First-principles data

At the r²SCAN+rVV10 level, In2GaAs3 (I-4m2) shows a mean atomic volume of 26.2 Å³ per atom.
At the PBEsol level, MnP-type NiSi (Pnma) shows a mean atomic volume of 11.8 Å³ per atom. Experimentally, NiSi (Pnma) has a volume of 12.10 Å³/atom (diffraction).
According to r2SCAN, WHfNa2O6 (R-3) has a mean atomic volume of 12.0 Å³ per atom.
At the HSE06 level, MoO3 (Pbcn) shows a mean atomic volume of 14.1 Å³ per atom. In experiments on MoO3 (Pnma), the volume is 12.69 Å³/atom (diffraction).
According to r2SCAN, Cr2Ti2C3 (C2/m) (without spin polarization) has a mean atomic volume of 10.4 Å³ per atom.
According to r²SCAN+rVV10, Ca2PCl (R-3m) has a mean atomic volume of 25.0 Å³ per atom.
At the r2SCAN level, La3Pd5 (Cmcm) shows a mean atomic volume of 22.1 Å³ per atom.
At the r²SCANh level, Cu2CdSnSeS3 (Cm) shows a mean atomic volume of 21.9 Å³ per atom.
According to HSE06, ordered ZnTe0.75Se0.25 (R3m) has a mean atomic volume of 27.6 Å³ per atom.
At the r2SCAN level, AgAsO2 (Pbca) shows a mean atomic volume of 16.9 Å³ per atom.
At the r2SCAN level, BeAg2GeO4 (I-4) shows a mean atomic volume of 11.8 Å³ per atom.
According to r2SCAN, ZnCo2Y2 (Immm) has a mean atomic volume of 18.6 Å³ per atom.
At the r²SCAN+rVV10 level, orthorhombic SiAs2 (Pbam) shows a mean atomic volume of 23.3 Å³ per atom. In the lab, SiAs2 (Pa-3) shows a volume of 18.21 Å³/atom (diffraction).
At the r2SCAN level, VZrF6 (Fm-3m) shows a mean atomic volume of 16.8 Å³ per atom. In experiments on it, the volume is 16.74 Å³/atom (diffraction).
According to r²SCANh, Na7BiO6 (R3) has a mean atomic volume of 13.5 Å³ per atom.
According to optB86b-vdW, Ge2Se3 (R-3m) has a mean atomic volume of 22.2 Å³ per atom.
At the vdW-DF3-opt2 level, RuCaB (P4/nmm) shows a mean atomic volume of 20.8 Å³ per atom.
At the PBE0 level, Y6Ca2BaO12 (P-6) shows a mean atomic volume of 14.5 Å³ per atom.
At the r²SCAN+rVV10 level, CaC2O2N2 (Cc) shows a mean atomic volume of 10.8 Å³ per atom.
At the r²SCAN+rVV10 level, orthorhombic RbClO4 shows a mean atomic volume of 16.0 Å³ per atom. Experiment gives it a volume of 16.82 Å³/atom (diffraction).
According to r2SCAN, LaTiN2 (R-3m) has a mean atomic volume of 13.0 Å³ per atom.
According to r2SCAN, Li2MnPt9 (P4/mmm) has a mean atomic volume of 14.5 Å³ per atom.
At the r²SCANh level, BeZn3S4 (I-42m) shows a mean atomic volume of 18.1 Å³ per atom.
At the HSE06 level, AgSrSF (P4/nmm) shows a mean atomic volume of 19.0 Å³ per atom.